monoclinic Br2 I1 Sn1 (space group C2/m, monoclinic), -3% (001) biaxial strain / DFT (LDA) / volume: 34.5 Å³ per atom
orthorhombic Cl3 Cs2 I3 Ti1 (space group Fmm2, orthorhombic) / DFT-PBEsol / harmonic average of the effective mass of holes over crystal directions: 0.611 m_e
orthorhombic Sn2 Sr3 Zn2 (space group Immm, orthorhombic), -1.5% (001) biaxial strain / DFT (r2SCAN) / lattice parameter a: 4.532 Å / b lattice parameter: 4.814 Å / unit-cell parameter c: 19.50 Å / density ρ: 4.925 g cm⁻³ / nearest-neighbor distance averaged over all atoms: 2.929 Å / shortest Zn–neighbor distance in the first coordination shell: 2.474 Å
monoclinic In2 Li2 S6 Si1 (space group Cc, monoclinic) / DFT-PBEsol / volume: 21.6 Å³ per atom; vs measured: volume 21.87 Å³/atom (296 K, diffraction)
tetragonal Cu2 Hf1 Mn1 S4 (space group I-42m, tetragonal), -1% (010) biaxial strain / DFT-PBEsol / harmonic average of the effective mass of holes over crystal directions: 1.070 m_e / maximum site-projected spin moment: 3.921 μB / strain energy: 1.207 meV atom⁻¹ / mean biaxial stress (tension positive): -0.996 GPa
rhombohedral Fe3 Ni1 Si4 (space group R3, rhombohedral) / SevenNet-l3i5 (machine-learned potential) (remark: without LO-TO splitting) / top zone-centre optical mode: 434 cm^-1
monoclinic Cr1 Pt5 (space group Pm, monoclinic), +2.4% uniaxial deformation along [010] / PET-OMat-S (machine-learned potential) / strain energy: 5.624 meV atom⁻¹ / tension-positive uniaxial stress: 4.898 GPa
monoclinic Nb1 Ni4 Ru2 Si10 W1 (space group C2, monoclinic) / MACE-MPA-0 (machine-learned potential) / bulk modulus: 166 GPa
IrPt4Ag3 (space group P3m1), +1.5% biaxial strain in the (0001) plane / DFT-PBEsol / strain perpendicular to the (0001) plane: -1.410 %
orthorhombic Co1 Ir5 Ta2 (space group Amm2, orthorhombic), +1% (001) biaxial strain / DFT (LDA) / electronic DOS in a window of about ±0.2 eV centered on the Fermi energy: 0.495 states/eV per atom
CdSnO2 (space group Pmm2), at 8 GPa / rVV10 / average electron effective mass: 0.29 m_e
monoclinic Si4 Ta3 V2 (space group P21/c, monoclinic) / r2SCAN+SOC / electronic DOS in a window of about ±0.4 eV centered on the Fermi energy: 0.593 states/eV per atom
monoclinic Au2 Ga2 Pd3 (space group C2/m, monoclinic) / DFT-PBEsol / volume: 15.6 Å³ per atom
tetragonal Ni2 Si2 W1 (space group I4/mmm, tetragonal) / TM / formation energy per atom: -0.32 eV per atom
orthorhombic As3 Bi2 Ga1 In4 (space group Imm2, orthorhombic), in the unit cell of In4GaAs3Sb2 / DFT (r2SCAN) / electronic DOS in a window of about ±0.2 eV centered on the Fermi energy: 0.469 states/eV per atom
Al4P3Sb (space group P-4m2) / DFT (r2SCAN) / average electron effective mass: 0.29 m_e
orthorhombic Mg1 Si1 Sr1 (space group Pnma, orthorhombic) / vdW-DF-cx / volume: 25.3 Å³ per atom
ScInCr2O8 (space group P-3m1) / DFT-PBEsol / isotropic shear modulus μ (Hill approximation): 17.91 GPa / Young's modulus E in the Hill approximation: 46.05 GPa / single-crystal elastic constant C11: 93.08 GPa / single-crystal elastic constant C12: 44.94 GPa / single-crystal elastic constant C13: 17.42 GPa
tetragonal Cu2 Ge1 P1 Y1 (space group I4mm, tetragonal) / DFT (LDA) / electronic DOS in a window of about ±0.2 eV centered on the Fermi energy: 0.465 states/eV per atom
In8Ge3 (space group C2/m), +2.4% biaxial strain in the (001) plane / vdW-DF-C09 (remark: doubtful) / electronic DOS in a window of about ±0.4 eV centered on the Fermi energy: 0.451 states/eV per atom
orthorhombic Co1 Mn2 Si3 (space group Cmmm, orthorhombic), +4.5% uniaxial deformation along [100] / DFT (r2SCAN) / longest Co bond length in the first coordination shell: 2.578 Å / strain averaged over the two transverse directions: -1.044 %
tetragonal Fe1 In5 Rh4 (space group P4/mmm, tetragonal) / LDA (VWN) / electronic DOS in a window of about ±0.2 eV centered on the Fermi energy: 0.686 states/eV per atom / degree of spin polarisation around EF: -35.88 % / maximum site-projected spin moment: 2.011 μB
monoclinic N3 Nb1 Sr2 (space group C2/c, monoclinic) / DFT (r2SCAN) (remark: doubtful) / average electron effective mass: 2.13 m_e
triclinic C6H3I2NO3 (space group P-1, triclinic) / optB88-vdW (remark: doubtful: it includes the strain energy of another functional's geometry) / formation energy per atom: -0.20 eV per atom
tetragonal carbon diselenide (space group P42/mnm, tetragonal), at a pressure of 2 GPa / DFT (LDA) / volume: 23.1 Å³ per atom
trigonal Ba2 Sr1 Te3 (space group P-3m1, trigonal), in the unit cell of SrPb2Te3 / optB88-vdW / computed bandgap energy: 1.63 eV
rhombohedral Ac1 Bi1 Cd2 O6 (space group R3, rhombohedral), 40% unlike-species pairs, R3 ordering / DFT (r2SCAN) / volume: 15.0 Å³ per atom
LiLuCl4 (space group I41/a) / DFT-PBEsol / volume: 21.3 Å³ per atom
ZrTa3C4 (space group Pm-3m) / TM / electronic DOS in a window of about ±0.2 eV centered on the Fermi energy: 0.284 states/eV per atom
CaFe2O4-type NaTi2O4 / WC / volume: 10.4 Å³ per atom; vs measured: volume 10.51 Å³/atom (diffraction)
trigonal F6 Mn1 Sr1 (space group P312, trigonal) / PBEsol+DMFT / highest long-lived on-site d-electron moment in the paramagnetic (PM) phase: 2.957 μB / largest instantaneous d-shell moment m_inst: 3.109 μB
ReMoSe4 (space group Cmmm) / DFT (LDA) (remark: doubtful: it includes the strain energy of another functional's geometry) / formation energy per atom: -0.02 eV per atom